Task: estimate the PET-OMat-S (machine-learned potential) result for Pb3S2Te (Cmmm).
Answer: volume 30.1 Å³/atom

Q: What does PET-OMAD-S (machine-learned potential) give for RbAlO₂ (rubidium aluminate) (Fd-3m) ((110) in-plane biaxial strain of -1.5%)?
A: The volume is 16.0 Å³/atom.
When unstrained RbAlO2 (Fd-3m) is measured, the volume is 15.47 Å³/atom (diffraction).

Q: What does PBE give for InAuSb2 (P-4m2)?
A: The volume is 33.3 Å³/atom.

Task: estimate the PBEsol result for La3Co2 (R-3).
Answer: volume 23.2 Å³/atom

Q: What does PBEsol give for Li₄CuAsF₃ (P6/mmm)?
A: The volume is 12.6 Å³/atom.

Task: estimate the PET-OMat-S (machine-learned potential) result for Y₂AgGa (P4/mmm) (at 3 gigapascals).
Answer: volume 22.6 Å³/atom

Task: estimate the EAM (force field) result for Co10Pt5Ni (Pm).
Answer: volume 12.0 Å³/atom

Q: What does PBEsol give for W6PtAl (P-4m2)?
A: The volume is 15.4 Å³/atom.

Task: estimate the PBE+D3(BJ) result for B1 zinc oxide.
Answer: volume 9.9 Å³/atom
Measurements on ZnO (P63mc) find a volume of 11.90 Å³/atom (293 K, diffraction).

Task: estimate the GFN1-xTB (tight binding) result for InAl₂As₃ (P3m1).
Answer: volume 23.1 Å³/atom

Q: What does PBEsol give for TiSiO₄ (titanium orthosilicate) (I4₁md)?
A: The volume is 9.1 Å³/atom.

Q: What does r2SCAN+rVV10 give for MgCdHgTe3 (P3m1)?
A: The volume is 34.4 Å³/atom.

Task: estimate the PET-OMAD-S (machine-learned potential) result for YInAlSb3 (I4mm).
Answer: volume 26.8 Å³/atom

Task: estimate the MACE-MPA-0 (machine-learned potential) result for Ce2Al2GeSi (Imm2) (+2% uniaxial strain along [001]).
Answer: volume 22.0 Å³/atom

Task: estimate the PBE result for FeNi₄ (C2/m).
Answer: volume 11.0 Å³/atom

Q: What does PET-MAD-S 1.6 (machine-learned potential) give for Ru₃Rh (P-6m2) ((0001) in-plane biaxial strain of -1.5%)?
A: The volume is 13.3 Å³/atom.